Simulation summary

PET-OMat-S (machine-learned potential) run on L12 Pt3Ag, +0.5% (110) biaxial strain finished: volume = 16.1 A^3/atom [experimental value: unstrained Pt3Ag (Pm-3m): volume = 14.83 Å³/atom (diffraction)]
SevenNet-l3i5 (machine-learned potential) run on ScGeSe2I (I-4m2), -2.4% (001) biaxial strain finished: volume = 30.3 A^3/atom
PBEsol run on ordered Hf0.5Zr0.5SiO4 (I-4), uniaxially strained by +1% along [001] finished: volume = 9.8 A^3/atom
r2SCAN run on TaSi2CGe2 (P3m1) finished: volume = 16.8 A^3/atom